Calculations on ScInSiGeO₇ (P1) ((001) biaxial strain, ε∥ = +2.4%, ε⊥ = 0) with PBE yield a hole mass (harmonic mean over directions) of 2.253 m_e.
With PET-OMAD-S (machine-learned potential), we obtain for hexagonal BaBr₂ an elastic constant C44 of 14.38 GPa.
With PBE, we obtain for Ba₂AsVO₆ (P4/mmm) a largest spin moment on one atom of 0.143 μB.
With r²SCAN, we obtain for AgHgPS₃ (Cc) a calculated band gap of 1.41 eV.
Calculations on Y2Ru2GeSi (Pmn21) with PET-OMat-S (machine-learned potential) yield a formation energy of -0.77 eV per atom.
Calculations on ordered Si₂.₅Ge₀.₅C₂ (R3m) (at a pressure of 5 GPa) with PET-OMat-S (machine-learned potential) yield a volume of 12.1 Å³ per atom.
Calculations on HfMoO₅ (C2/m) (ordered Cm structure with 86% unlike-atom pairs) with PBEsol (remark: doubtful) yield a hole mass (harmonic mean over directions) of 2.029 m_e.
Calculations on rock-salt SrS (ε_[001] = +3%, uniaxial) with GW (G₀W₀@PBEsol) yield a calculated band gap of 3.98 eV. As measured, unstrained SrS (rock salt, Fm-3m) has a band gap of 4.3 eV (indirect).
With r²SCAN, we obtain for Ga4AsP3 (P-43m) (remark: doubtful: it includes the strain energy of another functional's geometry) a formation energy of -0.49 eV per atom.
With PBE+D3(BJ), we obtain for ordered NbW₀.₅Mo₀.₅S₄ (P3m1) ((0001) plane strained biaxially by +3%) an energy relative to the unstrained cell of 24.46 meV/atom and a mean in-plane stress, positive in tension of 7.196 GPa.
Calculations on GaAlO₃ (Cm) ((001) plane strained biaxially by +1%) with HSE06@PBE yield a calculated band gap of 4.65 eV. Measurements on GaAlO3 (alloy, R-3c) find a band gap of 6.45 eV (film, XPS energy-loss onset).
Calculations on hcp Ir (at a pressure of 15 GPa) with TPSS yield a density of states within about 0.2 eV of the Fermi level of 1.108 states/eV per atom.
With PBE, we obtain for ordered In₀.₅Ga₀.₅AlO₃ (R3) (ε_[0001] = -0.8%, uniaxial) a volume of 10.1 Å³ per atom.
With PBEsol, we obtain for PtS (P6₃/mmc) (remark: doubtful) a mean Fermi velocity of 4.242 10⁵ m/s.
Calculations on PbGe₂Se₃ (P-3m1) with PBE yield a bulk modulus of 52 GPa.
Calculations on rutile SnO2 (P42/mnm) (+1.2% biaxial strain in the (110) plane) with PBE (remark: without LO-TO splitting) yield a highest zone-center phonon frequency of 665 cm⁻¹. In experiments on unstrained SnO2 (rutile, P42/mnm), the highest zone-centre phonon is 777 cm⁻¹ (single crystal, B2g mode).
Calculations on TiSn2PtSe8 (C2/m) with r²SCAN yield a formation energy of -0.61 eV per atom.
Calculations on B2 LaMg (Pm-3m) (-1% biaxial strain in the (110) plane) with PET-OMAD-S (machine-learned potential) (remark: without LO-TO splitting) yield a highest zone-center phonon frequency of 200 cm⁻¹.
With LDA, we obtain for AlSn (P-6m2) (ε_[0001] = -4.5%, uniaxial) a density of states within about 0.2 eV of the Fermi level of 0.371 states/eV per atom and a uniaxial stress, positive in tension of -5.850 GPa.
With MACE-MPA-0 (machine-learned potential), we obtain for V₂MoRu (Fm-3m) (at a pressure of 4.5 GPa) a lowest optical phonon at the zone centre (negative if imaginary) of 195.0 cm⁻¹.
With MACE-MPA-0 (machine-learned potential), we obtain for SrMgNb₂O₆ (P4/mmm) a lowest optical phonon at the zone centre (negative if imaginary) of -195.4 cm⁻¹.
Calculations on orthorhombic tridymite (SiO₂) (C222₁) with PBEsol yield a calculated band gap of 5.59 eV. When SiO2 (phase not stated) is measured, the band gap is 9.0 eV (300 K).
With HSE06, we obtain for Zr4AlN3 (P63/mmc) (on the lattice of Ti4AlN3) a calculated band gap of 0.00 eV.
With r²SCAN, we obtain for TlSbO3 (R-3) (remark: doubtful) a mean electron effective mass of 0.77 electron masses.